TiVO4 in P-421m, -3% uniaxial strain along [001] by WC => magnetization M 0.16 μB/atom
low quartz (SiO2), -0.5% biaxial strain parallel to (0001) by PET-OMat-S (machine-learned potential) => E(ε) − E(0) 0.193 meV atom⁻¹, mean in-plane stress (negative in compression) -0.474 GPa
ZnSnF6 in Pm, -1.5% biaxial strain parallel to (100) by DFT-PBE => volume per atom 13.4 Å³/atom; vs measured: unstrained ZnSnF6 (R-3): volume = 13.55 Å³/atom (diffraction)
Pd2PSb2Cl in P21 by DFT-PBEsol => volume per atom 20.0 Å³/atom